Calculated properties

Measurements on NaNbO3 (R-3) find a = 5.343, c = 15.649 Å (time-of-flight powder neutron diffraction). Measurements on NaNbO3 (orthorhombic, Pbcm) find a density of 4.55 g/cm³.
Q: What does DFT (PBE) give for ilmenite sodium niobate?
A: The unit-cell parameter a is 5.384 Å, the cell length c is 15.88 Å, the volumetric mass density is 4.096 g/cm^3, the average nearest-neighbor distance ⟨d_NN⟩ is 1.997 Å and the mean Nb–neighbor distance (3 nearest neighbors) is 1.899 Å.

Experimentally, SnP3 (R-3m) has a = 7.367 Å (XRD) and a density of 4.1 g/cm³ (273 K).
Q: What does DFT (PBEsol) give for SnP3 [R-3m]?
A: The unit-cell parameter a is 7.384 Å, the cell length c is 10.27 Å, the volumetric mass density is 4.348 g/cm^3, the average nearest-neighbor distance ⟨d_NN⟩ is 2.340 Å and the shortest interatomic distance is 2.234 Å.

Q: What does DFT (r2SCAN) give for a Pb(Al) center (site 1 of 3) in Al5Mo [P6_322] (1 out of 30)?
A: The unit-cell parameter a is 4.909 Å, the cell length c is 8.871 Å, the average distance from the dopant site to its 12 nearest neighbors is 2.874 Å and the volumetric strain based on volume per atom is 2.221 %.

Q: What does DFT (r2SCAN) give for ordered Cd0.5Zn0.5S [P3m1]?
A: The unit-cell parameter a is 3.965 Å and the cell length c is 6.579 Å.

Q: What does DFT (PBE) give for an O(N) center in tungsten mononitride (WN) [P3m1] (+1.2% biaxial strain in the (0001) plane, 1/18 doping)?
A: The unit-cell parameter a is 2.906 Å, the cell length c is 2.919 Å, the average distance from the dopant site to its 6 nearest neighbors is 2.346 Å and the volumetric strain based on volume per atom is 1.480 %.

Q: What does DFT (PBE) give for Zn2CdO3 [P3m1]?
A: The unit-cell parameter a is 3.368 Å, the cell length c is 8.443 Å, the volumetric mass density is 5.830 g/cm^3, the average nearest-neighbor distance ⟨d_NN⟩ is 2.024 Å and the shortest interatomic distance is 1.968 Å.

Q: What does DFT (PBEsol) give for Cu2SrSb2 [Cmme]?
A: The unit-cell parameter a is 6.394 Å, the lattice constant b is 6.411 Å and the cell length c is 10.66 Å.

Q: What does DFT (PBEsol) give for VTiSi4 [Amm2]?
A: The unit-cell parameter a is 3.557 Å, the lattice constant b is 3.463 Å, the cell length c is 13.04 Å, the volumetric mass density is 4.365 g/cm^3, the average nearest-neighbor distance ⟨d_NN⟩ is 2.472 Å and the shortest interatomic distance is 2.393 Å.

Task: estimate the PBE+D3(BJ) result for an As(Te) center (site 1 of 4) in Ga3Te2Se [Cm] (12.5% As doping).
Answer: unit-cell parameter a 16.45 Å, lattice constant b 4.010 Å, cell length c 10.16 Å, average distance from the dopant site to its 3 nearest neighbors 2.467 Å and volumetric strain based on volume per atom -2.868 %

Experiment gives SiC (F-43m) a = 4.359 Å (3C cubic zincblende, powder diffraction reference card).
Q: What does DFT (LDA) give for 3C-silicon carbide?
A: The unit-cell parameter a is 4.338 Å.

Task: estimate the DFT (PBE) result for GeSc4Te7 [P-3m1].
Answer: unit-cell parameter a 4.162 Å and cell length c 24.64 Å

Task: estimate the DFT (r2SCAN) result for Cl substituting for F in α-KHF2 [I4/mcm] (1 in 16).
Answer: unit-cell parameter a 5.726 Å, cell length c 6.816 Å, avg. dopant–NN distance 1.665 Å and volumetric strain based on volume per atom 5.372 %

Q: What does DFT (PBEsol) give for a B(C) center in ordered Si1.5Ge0.5C [Imm2] (25% B doping)?
A: The unit-cell parameter a is 3.197 Å, the lattice constant b is 10.22 Å, the cell length c is 4.961 Å, the average distance from the dopant site to its 4 nearest neighbors is 1.975 Å and the volumetric strain based on volume per atom is 3.813 %.

Task: estimate the DFT (PBEsol) result for a Ge(Sn) center (site 1 of 2) in Sn2CuAg5 [Pmm2] (12.5% Ge doping).
Answer: unit-cell parameter a 4.665 Å, lattice constant b 5.838 Å, cell length c 5.091 Å, average distance from the dopant site to its 12 nearest neighbors 2.880 Å and volumetric strain based on volume per atom -0.895 %

Task: estimate the DFT (PBEsol) result for Cd substituting for Al in LaNi4Al [P-6m2] (1 in 6).
Answer: unit-cell parameter a 5.125 Å, cell length c 3.858 Å, average distance from the dopant site to its 6 nearest neighbors 2.535 Å and volumetric strain based on volume per atom 1.193 %

Q: What does DFT (PBEsol) give for W substituting for Mo in Li2ZrMoO6 [R3] (1 in 4)?
A: The unit-cell parameter a is 5.239 Å, the cell length c is 14.03 Å, the average distance from the dopant site to its 6 nearest neighbors is 1.931 Å and the volumetric strain based on volume per atom is 0.066 %.

Q: What does DFT (PBE) give for a 2D sheet of NbHfSe4?
A: The unit-cell parameter a is 3.614 Å, the lattice constant b is 6.291 Å and the separation of the outermost nuclei along the surface normal is 3.265 Å.

Q: What does DFT (PBEsol) give for a Se(N) center in TaHfN2 [P-6m2] (1 out of 18)?
A: The unit-cell parameter a is 3.049 Å, the cell length c is 5.595 Å, the average distance from the dopant site to its 6 nearest neighbors is 2.429 Å and the volumetric strain based on volume per atom is 3.785 %.

Task: estimate the DFT (PBEsol) result for ZnMgSi2O6 [R3].
Answer: unit-cell parameter a 4.751 Å and cell length c 13.70 Å

Task: estimate the DFT (PBE) result for GaInCu2S4 [I-4].
Answer: unit-cell parameter a 5.471 Å and cell length c 10.95 Å

Q: What does DFT (PBE) give for a B(Si) center (site 4 of 7) in ordered Sn0.2Ge0.1Si0.7 [Cm] (7.14% B doping)?
A: The unit-cell parameter a is 20.67 Å, the lattice constant b is 3.984 Å, the cell length c is 5.639 Å, the average distance from the dopant site to its 4 nearest neighbors is 2.179 Å and the volumetric strain based on volume per atom is -4.425 %.

Q: What does DFT (PBE) give for a Sn(Al) center (site 1 of 4) in ZrHfAl4C5 [Cm] (1 out of 12)?
A: The unit-cell parameter a is 5.821 Å, the lattice constant b is 3.361 Å, the cell length c is 13.94 Å, the average distance from the dopant site to its 4 nearest neighbors is 2.153 Å and the volumetric strain based on volume per atom is 1.989 %.

Task: estimate the DFT (PBEsol) result for CoAlO3 [R-3].
Answer: unit-cell parameter a 4.802 Å, cell length c 12.89 Å, volumetric mass density 5.180 g/cm^3, average nearest-neighbor distance ⟨d_NN⟩ 1.870 Å and shortest interatomic distance 1.861 Å

Task: estimate the DFT (PBEsol) result for ordered W0.5Mo0.5N [Pmn2_1].
Answer: unit-cell parameter a 2.835 Å, lattice constant b 11.40 Å and cell length c 4.912 Å

Task: estimate the DFT (PBE) result for AlGa5As6 [P2].
Answer: unit-cell parameter a 5.768 Å, lattice constant b 5.768 Å and cell length c 9.094 Å

Task: estimate the DFT (PBE) result for a Co(Mn) center (site 1 of 2) in low-temperature Al11Mn4 (1 out of 8).
Answer: unit-cell parameter a 5.039 Å, lattice constant b 5.021 Å, cell length c 8.750 Å, average distance from the dopant site to its 10 nearest neighbors 2.617 Å and volumetric strain based on volume per atom -0.415 %

Task: estimate the DFT (PBE) result for ordered Si0.5Ge0.5O2 [Cmmm].
Answer: unit-cell parameter a 6.126 Å, lattice constant b 6.201 Å and cell length c 2.801 Å

Experimentally, CuHf2 (I4/mmm) has a = 3.164, c = 11.153 Å (C11b).
Task: estimate the DFT (PBE) result for MoSi2-type CuHf2.
Answer: unit-cell parameter a 3.185 Å and cell length c 11.20 Å

Q: What does DFT (PBEsol) give for HfZrIn2 [P21/m]?
A: The unit-cell parameter a is 5.721 Å, the lattice constant b is 4.100 Å, the cell length c is 7.582 Å, the volumetric mass density is 9.326 g/cm^3, the average nearest-neighbor distance ⟨d_NN⟩ is 2.841 Å and the angle β between the conventional lattice vectors a and c is 90.19 °.

Task: estimate the DFT (PBEsol) result for W2Ta [Fmmm].
Answer: unit-cell parameter a 3.181 Å, lattice constant b 4.540 Å, cell length c 13.50 Å, volumetric mass density 18.70 g/cm^3, average nearest-neighbor distance ⟨d_NN⟩ 2.727 Å and shortest interatomic distance 2.704 Å

Task: estimate the PBE+D3(BJ) result for Fe substituting for W in WS2 [P63/mmc] (1 in 8).
Answer: unit-cell parameter a 3.154 Å, cell length c 12.07 Å, average distance from the dopant site to its 6 nearest neighbors 2.332 Å and volumetric strain based on volume per atom -0.523 %

Q: What does DFT (PBE) give for ordered AlP0.5As0.5 [R3m]?
A: The unit-cell parameter a is 3.975 Å and the cell length c is 19.48 Å.